First-principles data

When Ba2PdNbO6 (#225) is calculated with r2SCAN (remark: metallic, and in good metals electrons carry most of the heat), the ratio of bulk to shear moduli (K/G) is 5.87, the longitudinal sound velocity vL is 5.27 km s⁻¹, the transverse sound velocity is 1.97 km s⁻¹, the vm is 2.23 km s⁻¹, the characteristic Debye temperature Θ is 277 K and the minimum lattice contribution to the thermal conductivity is 0.89 W/m-K.

When BaMnCr2O8 (#164) is calculated with r²SCAN+U, the ratio of bulk to shear moduli (K/G) is 2.56, the longitudinal sound velocity vL is 5.05 km s⁻¹, the transverse sound velocity is 2.56 km s⁻¹, the vm is 2.87 km s⁻¹, the characteristic Debye temperature Θ is 340 K and the minimum lattice contribution to the thermal conductivity is 0.90 W/m-K.

We ran r²SCAN+rVV10 on BaAgBiTe3 (P21/m) and found that its ratio of bulk to shear moduli (K/G) is 1.90, its longitudinal sound velocity vL is 2.94 km s⁻¹, its transverse sound velocity is 1.64 km s⁻¹, its vm is 1.82 km s⁻¹, its characteristic Debye temperature Θ is 167 K and its minimum lattice contribution to the thermal conductivity is 0.33 W/m-K.

When CaYCuTe2Se (#63) is calculated with r²SCAN+rVV10, the ratio of bulk to shear moduli (K/G) is 1.89, the longitudinal sound velocity vL is 3.98 km s⁻¹, the transverse sound velocity is 2.22 km s⁻¹, the vm is 2.47 km s⁻¹, the characteristic Debye temperature Θ is 249 K and the minimum lattice contribution to the thermal conductivity is 0.54 W/m-K.

We ran r²SCAN+U on CaMnSi2O6 (#15) and found that its ratio of bulk to shear moduli (K/G) is 1.85, its longitudinal sound velocity vL is 7.21 km s⁻¹, its transverse sound velocity is 4.04 km s⁻¹, its vm is 4.50 km s⁻¹, its characteristic Debye temperature Θ is 592 K and its minimum lattice contribution to the thermal conductivity is 1.7 W/m-K.

We ran r2SCAN on HfRhPtCu (#47) (remark: metallic, and in good metals electrons carry most of the heat) and found that its ratio of bulk to shear moduli (K/G) is 2.26, its longitudinal sound velocity vL is 4.76 km s⁻¹, its transverse sound velocity is 2.51 km s⁻¹, its vm is 2.81 km s⁻¹, its characteristic Debye temperature Θ is 339 K and its minimum lattice contribution to the thermal conductivity is 0.90 W/m-K.

When CaB2TeO6 (#148) is calculated with r2SCAN, the ratio of bulk to shear moduli (K/G) is 2.33, the longitudinal sound velocity vL is 6.77 km s⁻¹, the transverse sound velocity is 3.54 km s⁻¹, the vm is 3.96 km s⁻¹, the characteristic Debye temperature Θ is 518 K and the minimum lattice contribution to the thermal conductivity is 1.5 W/m-K.

When Sr3Cu2In3 (#12) is calculated with r2SCAN (remark: metallic, and in good metals electrons carry most of the heat), the ratio of bulk to shear moduli (K/G) is 2.04, the longitudinal sound velocity vL is 3.32 km s⁻¹, the transverse sound velocity is 1.81 km s⁻¹, the vm is 2.02 km s⁻¹, the characteristic Debye temperature Θ is 198 K and the minimum lattice contribution to the thermal conductivity is 0.42 W/m-K.

When Mg6AgGa2 (#12) is calculated with r2SCAN (remark: metallic, and in good metals electrons carry most of the heat), the ratio of bulk to shear moduli (K/G) is 3.86, the longitudinal sound velocity vL is 4.28 km s⁻¹, the transverse sound velocity is 1.88 km s⁻¹, the vm is 2.12 km s⁻¹, the characteristic Debye temperature Θ is 234 K and the minimum lattice contribution to the thermal conductivity is 0.62 W/m-K.

We ran r2SCAN on ScMgB (P-3m1) (remark: metallic, and in good metals electrons carry most of the heat) and found that its ratio of bulk to shear moduli (K/G) is 1.34, its longitudinal sound velocity vL is 7.59 km s⁻¹, its transverse sound velocity is 4.64 km s⁻¹, its vm is 5.12 km s⁻¹, its characteristic Debye temperature Θ is 597 K and its minimum lattice contribution to the thermal conductivity is 1.4 W/m-K.

We ran r2SCAN on KYP2S6 (#2) and found that its ratio of bulk to shear moduli (K/G) is 2.07, its longitudinal sound velocity vL is 3.95 km s⁻¹, its transverse sound velocity is 2.14 km s⁻¹, its vm is 2.39 km s⁻¹, its characteristic Debye temperature Θ is 247 K and its minimum lattice contribution to the thermal conductivity is 0.55 W/m-K.

When NdAgAs2 (#62) is calculated with r2SCAN (remark: metallic, and in good metals electrons carry most of the heat), the ratio of bulk to shear moduli (K/G) is 1.75, the longitudinal sound velocity vL is 4.33 km s⁻¹, the transverse sound velocity is 2.46 km s⁻¹, the vm is 2.74 km s⁻¹, the characteristic Debye temperature Θ is 291 K and the minimum lattice contribution to the thermal conductivity is 0.66 W/m-K.

We ran r2SCAN on SrCa2Zn2 (#127) (remark: metallic, and in good metals electrons carry most of the heat) and found that its ratio of bulk to shear moduli (K/G) is 2.06, its longitudinal sound velocity vL is 3.70 km s⁻¹, its transverse sound velocity is 2.01 km s⁻¹, its vm is 2.24 km s⁻¹, its characteristic Debye temperature Θ is 214 K and its minimum lattice contribution to the thermal conductivity is 0.44 W/m-K.

When Hf3ZrC2Se2 (#156) is calculated with r2SCAN (remark: metallic, and in good metals electrons carry most of the heat), the ratio of bulk to shear moduli (K/G) is 1.41, the longitudinal sound velocity vL is 5.55 km s⁻¹, the transverse sound velocity is 3.35 km s⁻¹, the vm is 3.70 km s⁻¹, the characteristic Debye temperature Θ is 438 K and the minimum lattice contribution to the thermal conductivity is 1.1 W/m-K.

When V9Mo2 (#12) is calculated with r2SCAN (remark: metallic, and in good metals electrons carry most of the heat), the ratio of bulk to shear moduli (K/G) is 5.03, the longitudinal sound velocity vL is 5.88 km s⁻¹, the transverse sound velocity is 2.33 km s⁻¹, the vm is 2.64 km s⁻¹, the characteristic Debye temperature Θ is 329 K and the minimum lattice contribution to the thermal conductivity is 1.0 W/m-K.

We ran r2SCAN on Sc3Pd4Ag (R-3m) (remark: metallic, and in good metals electrons carry most of the heat) and found that its ratio of bulk to shear moduli (K/G) is 5.00, its longitudinal sound velocity vL is 4.41 km s⁻¹, its transverse sound velocity is 1.75 km s⁻¹, its vm is 1.99 km s⁻¹, its characteristic Debye temperature Θ is 229 K and its minimum lattice contribution to the thermal conductivity is 0.66 W/m-K.

We ran r2SCAN on Er (#194) (remark: metallic, and in good metals electrons carry most of the heat) and found that its ratio of bulk to shear moduli (K/G) is 1.39, its longitudinal sound velocity vL is 3.12 km s⁻¹, its transverse sound velocity is 1.89 km s⁻¹, its vm is 2.09 km s⁻¹, its characteristic Debye temperature Θ is 198 K and its minimum lattice contribution to the thermal conductivity is 0.39 W/m-K. Experimentally, it has a longitudinal speed of sound of 3.13 km/s, a transverse speed of sound of 1810 m/s, or 1.81 km/s and a Debye temperature of 163 K (hcp, calorimetric).

We ran r²SCAN+rVV10 on Ba3ScTe5 (#193) (remark: metallic, and in good metals electrons carry most of the heat) and found that its ratio of bulk to shear moduli (K/G) is 1.73, its longitudinal sound velocity vL is 3.27 km s⁻¹, its transverse sound velocity is 1.87 km s⁻¹, its vm is 2.08 km s⁻¹, its characteristic Debye temperature Θ is 191 K and its minimum lattice contribution to the thermal conductivity is 0.37 W/m-K.

When Sr3AsN (Pnma) is calculated with r²SCAN+rVV10, the ratio of bulk to shear moduli (K/G) is 1.55, the longitudinal sound velocity vL is 4.66 km s⁻¹, the transverse sound velocity is 2.74 km s⁻¹, the vm is 3.04 km s⁻¹, the characteristic Debye temperature Θ is 306 K and the minimum lattice contribution to the thermal conductivity is 0.64 W/m-K.

When Pd9Cu2Au (P4/mmm) is calculated with r2SCAN (remark: metallic, and in good metals electrons carry most of the heat), the ratio of bulk to shear moduli (K/G) is 3.56, the longitudinal sound velocity vL is 4.48 km s⁻¹, the transverse sound velocity is 2.02 km s⁻¹, the vm is 2.28 km s⁻¹, the characteristic Debye temperature Θ is 278 K and the minimum lattice contribution to the thermal conductivity is 0.79 W/m-K.

We ran r2SCAN on Ni6InAs (#123) (remark: metallic, and in good metals electrons carry most of the heat) and found that its ratio of bulk to shear moduli (K/G) is 2.57, its longitudinal sound velocity vL is 5.52 km s⁻¹, its transverse sound velocity is 2.80 km s⁻¹, its vm is 3.13 km s⁻¹, its characteristic Debye temperature Θ is 409 K and its minimum lattice contribution to the thermal conductivity is 1.2 W/m-K.

When Ca2NiIr2 (#71) is calculated with r2SCAN (remark: metallic, and in good metals electrons carry most of the heat), the ratio of bulk to shear moduli (K/G) is 2.38, the longitudinal sound velocity vL is 4.41 km s⁻¹, the transverse sound velocity is 2.29 km s⁻¹, the vm is 2.56 km s⁻¹, the characteristic Debye temperature Θ is 283 K and the minimum lattice contribution to the thermal conductivity is 0.69 W/m-K.

We ran r²SCAN+rVV10 on YMgSb (#139) (remark: metallic, and in good metals electrons carry most of the heat) and found that its ratio of bulk to shear moduli (K/G) is 1.70, its longitudinal sound velocity vL is 4.78 km s⁻¹, its transverse sound velocity is 2.75 km s⁻¹, its vm is 3.05 km s⁻¹, its characteristic Debye temperature Θ is 311 K and its minimum lattice contribution to the thermal conductivity is 0.67 W/m-K.

When Y2FeAuC (P4/mmm) is calculated with r2SCAN (remark: metallic, and in good metals electrons carry most of the heat), the ratio of bulk to shear moduli (K/G) is 1.86, the longitudinal sound velocity vL is 4.87 km s⁻¹, the transverse sound velocity is 2.72 km s⁻¹, the vm is 3.03 km s⁻¹, the characteristic Debye temperature Θ is 341 K and the minimum lattice contribution to the thermal conductivity is 0.82 W/m-K.